crystal & symmetry & system & functional & volume [Å³ per atom] & measured \\
\hline
cubic SnPtMgLi & F-43m & - & PET-MAD-S 1.6 (machine-learned potential) & 16.6 & volume 16.36 Å³/atom (diffraction) \\
hexagonal Ca2AsH & P-6m2 & at p = 6 GPa & optB88-vdW & 24.9 & - \\
orthorhombic NbHf2TiSe8 & Cmm2 & - & optB88-vdW & 25.0 & - \\
ScInO3 & R-3 & - & MACE-MPA-0 (machine-learned potential) & 12.6 & - \\
tetragonal PbTlClI2 & P4/mmm & at p = 1.5 GPa & PBEsol & 39.9 & - \\
monoclinic ordered Bi2Se0.5Te2.5 & Cm & - & rev-vdW-DF2 & 33.2 & - \\
AgInSn2 & P-6m2 & - & PBEsol & 25.2 & - \\
rhombohedral RuPbAs2 & R3m & at p = 4 GPa & AM05 & 24.1 & - \\
trigonal ordered Mg0.5Zn0.5O & P3m1 & uniaxially strained by -1.6% along [11-20] & PET-OMAD-S (machine-learned potential) & 11.8 & - \\
monoclinic ordered GaAs0.25Sb0.75 & Cm & - & LDA & 26.7 & - \\
rhombohedral Al2O3 & R3m & uniaxially strained by +2.4% along [0001] & rigid-ion Morse (force field) & 8.9 & unstrained Al2O3 (R-3c): volume 8.49 Å³/atom (298 K, diffraction) \\
rhombohedral ordered Hg0.8Cd0.2Se0.2Te0.8 & R3m & - & revPBE+D3(BJ) & 33.7 & - \\
Cd2SSe & R3m & - & SevenNet-0+D3(BJ) (machine-learned potential) & 27.0 & - \\
Hf2TaC3 & C2/m & C2/m order with 44% unlike pairs & MACE-MPA-0 (machine-learned potential) & 12.0 & - \\
hexagonal AlZr4N3 & P6_3/mmc & at p = 2.5 GPa & LDA & 13.6 & - \\
trigonal HfMgCu2S4 & P-3m1 & - & PBEsol & 20.0 & - \\
cubic FePbCaSrO6 & F-43m & - & PBEsol & 13.2 & - \\
monoclinic Ge7Se6Te & C2/m & at p = 1.5 GPa & LDA & 21.2 & - \\
tetragonal Zr2SnSrO6 & P4/mmm & at p = 4 GPa & PET-OMAD-S (machine-learned potential) & 13.7 & - \\
cubic TaPb2LaO6 & Fm-3m & - & SevenNet-0 (machine-learned potential) & 16.5 & - \\
monoclinic Sn5MgO6 & Cm & at p = 9 GPa & SevenNet-l3i5+D3(BJ) (machine-learned potential) & 14.2 & - \\
orthorhombic ordered Ba0.5Sr0.5RuO3 & Amm2 & uniaxially strained by +0.5% along [001] & PBEsol & 12.5 & - \\
monoclinic Ni6CoMn & C2/m & under biaxial strain of +0.5% in the (001) plane & PBE & 11.2 & - \\
monoclinic CuLaS2 & P2_1/c & uniaxially strained by +2% along [010] & SevenNet-0 (machine-learned potential) & 21.0 & unstrained CuLaS2 (P21/c): volume 20.86 Å³/atom (diffraction) \\
TaNb3CN3 & Pmm2 & +0.5% uniaxial strain along [001] & PBEsol & 10.8 & - \\
CdZn5S3Se3 & Cm & +1.5% biaxial strain in the (100) plane & LDA & 21.4 & - \\
trigonal Ti2Cr2C3Si & P3m1 & - & SevenNet-0 (machine-learned potential) & 10.6 & - \\
tetragonal FeAl3Co4 & P4/mmm & ordered P4/mmm structure with 50% unlike-atom pairs & SevenNet-0 (machine-learned potential) & 11.7 & - \\
tetragonal Al2InF9 & P4/mmm & at p = 3 GPa & LDA & 13.4 & - \\
wurtzite GaAs & - & - & revPBE & 24.9 & GaAs (F-43m): volume 22.59 Å³/atom (diffraction) \\
tetragonal SiO2 & I4_1/amd & under biaxial strain of +4.5% in the (100) plane & BKS (force field) & 8.7 & unstrained SiO2 (P3221): volume 13.03 Å³/atom (diffraction) \\
tetragonal ordered Ti0.5Zr0.5SiO4 & I-4 & - & MACE-MPA-0 (machine-learned potential) & 9.7 & - \\